Simulation summary

compound; symmetry; method; result; experimental value
Zr3Mg2SrN6; No. 12; mTASK; computed band gap 1.7 eV; -
cubic Laves phase Al2Ca; -; r2SCAN; volume 21 Å³/atom; volume = 21.49 Å³/atom (diffraction)